Computed values

Compound, Symmetry, System, Theory, Result, experiment
Hf4TiNbN6, P3m1, +1.8% shear strain between [0001] and [1-100], DFT-r2SCAN, computed energy gap 0.00 eV, -
C18H10Cl2O2S2, P-1, -1.2% uniaxial strain along [100], rVV10, average volume per atom 10.9 Å³ per atom, "unstrained C18H10Cl2O2S2 (P-1): volume = 11.20 Å³/atom (130 K, diffraction)"
Sr2NiO3F, P4/nmm, -, DFT-r2SCAN, lattice parameter along the a axis 3.737 Å; c-axis lattice parameter 13.31 Å; crystal density 5.375 g cm⁻³; average distance from each atom to its closest neighbor 2.161 Å, -
Al2Ge3, Fmmm, -, DFT-r2SCAN, formation energy 0.34 eV per atom, -
Ba2Pd4AuP3, P-4m2, -, optPBE-vdW, density of electronic states g(E) within roughly 0.2 eV on either side of the Fermi level 0.532 states/eV per atom, -
Co2Fe5Pd, Imm2, -, DFT-PBEsol, crystal density 8.997 g cm⁻³; average distance from each atom to its closest neighbor 2.477 Å; lattice parameter along the a axis 2.539 Å; lattice parameter b 16.69 Å; c-axis lattice parameter 4.388 Å; average distance from the Co site to its 12 nearest neighbors 2.504 Å, -
Co5In2Ni, R3m, -, DFT-PBEsol, net magnetization 1.03 Bohr magnetons per atom, -
C7H3ClN2O2, P-1, -, GW (G₀W₀@HSE06), computed energy gap 6.07 eV, -